Calculated properties

Compound	Space group	Case	Theory	Remark	Result	experimental value
Hf3SnO8 (hafnium tin oxide)	P2	holes	r²SCAN with spin–orbit coupling	-	thermoelectric power at 900 K and a carrier density of 1e+18 cm⁻³ 884 μV K⁻¹; thermoelectric power at 900 K and a carrier density of 1e+19 cm⁻³ 686 μV K⁻¹; thermoelectric power at 900 K and a carrier density of 1e+20 cm⁻³ 488 μV K⁻¹; thermoelectric power at 900 K and a carrier density of 1e+21 cm⁻³ 292 μV K⁻¹	-
stannite Ag2CdGeSe4	I-42m	-	r²SCAN with spin–orbit coupling	The undoped crystal's own electrons and holes change the coefficient by 10 μV/K or more up to 10¹⁹ per cm³ at 600 K and up to 10²⁰ at 900 K, and the second set's often at heavier doping and lower temperature too. Those values, of which some even have their sign reversed, hang on the gap, and on giving electrons and holes the same relaxation time. r2SCAN usually makes a gap too narrow. HSE06 gives these bands a gap of 0.81 eV	S_undoped(300 K) -366 μV K⁻¹; S_undoped(600 K) -181 μV K⁻¹; S_undoped(900 K) -124 μV K⁻¹	-
Pd3S8	R-3	-	r²SCAN	-	first-neighbor distance r(S–S) 2.00 Å; shortest Pd–S bond length 2.47 Å	-
Sc2Te3	Fddd	at 300 K	r²SCAN+rVV10	-	lattice component of thermal conductivity (κ_l) 3.5 W m-1 K-1; isotopically pure κ_ph 3.5 W m-1 K-1; κ_lat (grain size 100 nm) 2.0 W m-1 K-1; lattice thermal diffusivity 2.6 mm²/s; constant-volume heat capacity 1.34 MJ/(m³ K); anharmonic linewidth/frequency (heat-capacity-weighted, %) 1.6	-
α-cristobalite SiO2	P41212	-	r²SCAN	-	Raman shift of the strongest line 419 cm-1; area % of the strongest Raman peak 43; absolute Raman scattering efficiency of the strongest line 28 ×10⁻⁹ per cm per sr; combined scattering efficiency of all Raman-active modes 64 ×10⁻⁹ per cm per sr; average ion-clamped dielectric constant 2.20	electronic permittivity = 2.2 (along c)
GaF3	Cmcm	-	r²SCAN	-	frequency of the strongest IR mode 557 cm-1; integrated molar absorption coefficient of the strongest IR band 193 km/mol; summed IR intensity ΣI_IR 1058 km/mol; frequency of the highest polar LO mode 661 cm-1	-
BaCCuF2O3	Pbcm	-	r²SCAN	-	magnetic moment 0.12 Bohr magnetons per atom	-
pyroxene CaGe2O6Zn	-	n-type carriers	HSE06 with spin–orbit coupling	-	thermoelectric power at 900 K and a carrier density of 1e+18 cm⁻³ -505 μV K⁻¹; thermoelectric power at 900 K and a carrier density of 1e+19 cm⁻³ -309 μV K⁻¹; thermoelectric power at 900 K and a carrier density of 1e+20 cm⁻³ -133 μV K⁻¹	-
O5SiSnSr	C2/c	-	r²SCAN	-	average phonon frequency of the Sr atoms 138 cm-1; average phonon frequency of the Sn atoms 214 cm-1; average phonon frequency of the Si atoms 575 cm-1; average phonon frequency of the O atoms 476 cm-1	-
BaGeO6Pt	P312	evaluated at temperature T = 300 K	r²SCAN	-	Λ_median of heat-carrying phonons 22 nm; median group velocity v_g of the heat carriers 2.3 km/s; median relaxation time of heat-carrying phonons 10 ps	-
As2P6Sr5	C2/m	evaluated at temperature T = 300 K	r²SCAN+rVV10	-	lattice component of thermal conductivity (κ_l) 3.1 W m-1 K-1; isotopically pure κ_ph 3.1 W m-1 K-1; κ_lat (grain size 100 nm) 2.0 W m-1 K-1; lattice thermal diffusivity 2.1 mm²/s; constant-volume heat capacity 1.45 MJ/(m³ K); anharmonic linewidth/frequency (heat-capacity-weighted, %) 1.3	-
intermetallic MgTiRhAl	F-43m	-	r²SCAN with spin–orbit coupling	The undoped crystal's own electrons and holes change the coefficient by 10 μV/K or more up to 10¹⁸ per cm³ at 600 K and up to 10¹⁹ at 900 K, and the second set's often at heavier doping and lower temperature too. Those values hang on the gap, and on giving electrons and holes the same relaxation time. HSE06 gives these bands a gap of 1.11 eV	carrier concentration n = p in the undoped material at 600 K 1.9e+17 cm⁻³; carrier concentration n = p in the undoped material at 900 K 6e+18 cm⁻³	-
SrTaO2N	Cc	-	r²SCAN	signs depend on the cell's orientation	SHG coefficient d33 -14.1 pm/V; SHG coefficient d31 -9.64 pm/V; SHG coefficient d13 8.61 pm/V; SHG coefficient d32 -5.51 pm/V; SHG coefficient d11 5.24 pm/V; SHG coefficient d12 2.81 pm/V	-
Ba4Zn3F14 (barium zinc fluoride)	P-62m	holes	HSE06 with spin–orbit coupling	The holes are so heavy that they may hop rather than move in bands, which the calculation assumes	highest power factor normalised by the relaxation time at room temperature 3.1 ×10¹⁰ W/(m K² s); highest power factor normalised by the relaxation time at 600 K 6.7 ×10¹⁰ W/(m K² s); highest power factor normalised by the relaxation time at 900 K 7.9 ×10¹⁰ W/(m K² s)	-
MoO2Br2	Cc	-	r²SCAN and r²SCAN+rVV10	-	frequency of the highest polar LO mode 944 cm-1	-
Dy3WO6(BO3)	P63	-	r²SCAN	-	specific heat capacity at constant volume c_V (T = 298 K) 0.305 J/(g K)	-
B5Ca3La3O15	P6_3mc	-	r²SCAN	signs depend on the cell's orientation	electro-optic coefficient r13 0.35 pm/V; electro-optic coefficient r33 -0.31 pm/V; electro-optic coefficient r51 -0.21 pm/V	-
As4CdGa4S	R3m	-	r²SCAN	-	E_f -0.52 eV atom⁻¹	-
GaCr4Se8 (gallium chromium selenide)	F-43m	-	r²SCAN	-	mean on-site force constant Φ_ii of Ga 137 N/m; mean on-site force constant Φ_ii of Cr 138 N/m; mean on-site force constant Φ_ii of Se 121 N/m	-
Cu2SSiTe3Zn	Cm	-	r²SCAN	-	average phonon frequency of the Cu atoms 124 cm-1; average phonon frequency of the Zn atoms 130 cm-1; average phonon frequency of the Si atoms 320 cm-1; average phonon frequency of the Te atoms 120 cm-1; average phonon frequency of the S atoms 261 cm-1	-
O3-NaO2Rh	-	-	r²SCAN	-	average phonon frequency of the Na atoms 224 cm-1; average phonon frequency of the Rh atoms 254 cm-1; average phonon frequency of the O atoms 469 cm-1	-
MgTa2O6 (magnesium tantalum oxide)	Pbcn	n-type carriers	r²SCAN with spin–orbit coupling	-	thermoelectric power at 600 K and a carrier density of 1e+18 cm⁻³ -785 μV K⁻¹; thermoelectric power at 600 K and a carrier density of 1e+19 cm⁻³ -587 μV K⁻¹; thermoelectric power at 600 K and a carrier density of 1e+20 cm⁻³ -389 μV K⁻¹; thermoelectric power at 600 K and a carrier density of 1e+21 cm⁻³ -194 μV K⁻¹	-
AsCu3S3Se	Cm	holes	HSE06 with spin–orbit coupling	-	largest ratio of power factor to scattering time at room temperature with a thermopower of at least 100 μV/K in magnitude 15 ×10¹⁰ W/(m K² s)	-
K6CdTe4	P63mc	-	r²SCAN+rVV10 and r²SCAN	-	longitudinal piezoelectric e constant maximised over direction 0.46 C/m²; largest longitudinal open-circuit electric field per unit uniaxial stress 698 mV m/N; highest thickness coupling coefficient k_t² 18.8 %; largest squared electromechanical coupling factor for thickness-shear vibration 23.7 %; highest e_31,f under substrate clamping 0.58 C/m²; maximum thin-film energy harvesting figure of merit 3.9 GPa	-
TiSnF6 (titanium tin fluoride)	Fm-3m	-	HSE	-	high-frequency dielectric constant 2.49; refractive index n 1.58; double refraction 0.000; R (below E_g) 0.050; optical polarizability 12.3 Å³ per formula unit	-
NiSnO3 (nickel tin oxide)	R3c	-	r²SCAN+U and HSE06	-	longitudinal piezoelectric e constant maximised over direction 0.53 C/m²; longitudinal d_max 2.5 pC/N; largest piezoelectric shear constant d 3.3 pC/N; magnitude of the piezoelectric charge constant under hydrostatic pressure 1.2 pC/N; largest longitudinal open-circuit electric field per unit uniaxial stress 24.3 mV m/N; highest thickness coupling coefficient k_t² 1.0 %	-
NaCl-type BaTe	-	evaluated at temperature T = 300 K	r²SCAN+rVV10	-	ω at 50% κ_ph accumulation (100 nm grains) 60 cm-1; ω at 90% κ_ph accumulation (100 nm grains) 92 cm-1	-
BaGa2GeSe6	P1	electrons	r²SCAN with spin–orbit coupling	-	highest power factor normalised by the relaxation time at room temperature 14 ×10¹⁰ W/(m K² s); highest power factor normalised by the relaxation time at 600 K 25 ×10¹⁰ W/(m K² s); highest power factor normalised by the relaxation time at 900 K 28 ×10¹⁰ W/(m K² s)	-
monoclinic La2O5Si	-	holes	r²SCAN with spin–orbit coupling	The holes are so heavy that they may hop rather than move in bands, which the calculation assumes	thermoelectric power at room temperature and a carrier density of 1e+18 cm⁻³ 799 μV K⁻¹; thermoelectric power at room temperature and a carrier density of 1e+19 cm⁻³ 600 μV K⁻¹; thermoelectric power at room temperature and a carrier density of 1e+20 cm⁻³ 402 μV K⁻¹; thermoelectric power at room temperature and a carrier density of 1e+21 cm⁻³ 206 μV K⁻¹	-
SrGa2SiO6	C2/c	holes	r²SCAN with spin–orbit coupling	-	thermoelectric power at 600 K and a carrier density of 1e+18 cm⁻³ 715 μV K⁻¹; thermoelectric power at 600 K and a carrier density of 1e+19 cm⁻³ 517 μV K⁻¹; thermoelectric power at 600 K and a carrier density of 1e+20 cm⁻³ 321 μV K⁻¹; thermoelectric power at 600 K and a carrier density of 1e+21 cm⁻³ 140 μV K⁻¹	-
H2K2Mn3O10V2	C2/m	-	r²SCAN+U	-	shortest O–H bond length 0.97 Å; shortest V–O bond length 1.68 Å; shortest Mn–O bond length 2.10 Å; shortest K–O bond length 2.70 Å	-
stannite-type Cu2SiTe4Zn	-	evaluated at temperature T = 300 K	r²SCAN+rVV10	-	third-order force as a percentage of the second-order force for classical thermal displacements 21; four-phonon share of heat-carrying phonon scattering in per cent 16; coherence contribution to lattice thermal conductivity in percent 1	-